Calculated properties

| Formula | Space group | System | Method | Calculated E_gap [eV] | experimental value |
|---|---|---|---|---|---|
| trigonal LiNbO₃ | - | - | B3LYP | 5.31 | optical gap = 3.83 eV (optical absorption) |
| rhombohedral CdS₂Zn | R3m, rhombohedral | (112̄0)-oriented surface, 6.0 Å thick | GGA-PBE | 1.98 | - |
| tetragonal H₂KN | P4₂/ncm, tetragonal | (100)-oriented surface, 12.4 Å thick | PBEsol+D3 | 2.30 | - |
| Sr2Pb3 | P4/mbm | (100) surface, 16.9 Å film | optB88-vdW | 0.00 | - |
| cubic AlB₃N₄ | P4̄3m, cubic | - | rev-vdW-DF2 | 3.70 | - |
| monoclinic MoS₂Se₂W | Pm, monoclinic | - | PBE+D3(BJ) | 0.73 | MoS2Se2W (alloy, P63/mmc): optical gap = 1.74 eV (nanostructure, UV-Vis absorbance) |
| rhombohedral SbScSe₂Te | R3m, rhombohedral | - | PBE+D3(BJ) | 0.28 | - |
| alpha-Ga2O3 | R-3c | - | PBE0@PBE | 4.71 | band gap = 5.1 eV (α, corundum) |
| ferroelectric LiTaO3 | R3c | - | GGA-PBEsol | 3.85 | band gap = 4.53 eV (powder, diffuse reflectance) |
| ilmenite CdO₃Sn | R3̄, rhombohedral | - | GGA-PBE | 1.16 | band gap = 3.07 eV (ilmenite) |
| rhombohedral MgSeSrTe | R3m, rhombohedral | (112̄0)-oriented surface, 4.3 Å thick | GGA-PBE | 2.11 | - |
| wurtzite CdSe | P6₃mc, hexagonal | (112̄0)-oriented surface, 8.6 Å thick | PBE+D3(BJ) | 1.71 | bulk CdSe (α, P63mc): band gap = 1.74 eV (298 K) |
| rhombohedral CaF₂HfO₂ | R3m, rhombohedral | - | DFT-LDA | 4.52 | - |
| CoSi2 | - | (111) film, about 12 Å thick, with Ti for the outermost Si | PW91 | 0.00 | - |
| scheelite-type BaWO4 | I41/a | - | GGA-PBE | 4.78 | - |
| NaCl-type ILi | - | (001)-oriented surface, 14.8 Å thick | HSE06@PBE | 5.20 | bulk ILi (NaCl structure, Fm-3m): band gap = 6.1 eV |
| tetragonal Al₄As₅Ga | I4̄, tetragonal | - | HSE | 2.13 | - |
| zincblende AlP | F4̄3m, cubic | (110)-oriented surface, 9.7 Å thick | PBE+D3 | 1.05 | bulk AlP (F-43m): band gap = 2.45 eV (300 K, indirect) |
| AlGaN2 | P4/mmm | - | GW (G0W0@PBE) | 2.39 | - |
| rocksalt FRb | Fm3̄m, cubic | (001)-oriented surface, 17.2 Å thick | SCAN | 5.72 | bulk FRb (rock salt, Fm-3m): band gap = 10.3 eV (mostly low-temperature values) |
| BaNCSCl | P21/m | (010) surface, 9.1 Å film | HSE06@PBE | 5.20 | - |
| rocksalt SeSn | Fm3̄m, cubic | - | HSE | 0.22 | SeSn (orthorhombic distorted rocksalt): band gap = 0.9 eV |
| orthorhombic GeSc₂SeTe₃ | Imm2, orthorhombic | (010)-oriented surface, 5.8 Å thick | DFT-LDA | 0.50 | - |
| monoclinic S₂Se₄Sn₃ | Cm, monoclinic | sheet, 2-layer-thick film | HSE06@PBE | 1.35 | - |